First-principles data

1. rhombohedral barium titanate: r²SCAN+U formation energy -3.41 eV per atom [experiment: BaTiO3 (P4mm): formation enthalpy = -1660 kJ/mol (298 K, Barin's thermochemical tables)]
2. NdIrSb in P6_3mc, No. 186: r2SCAN meta-GGA formation energy -0.94 eV per atom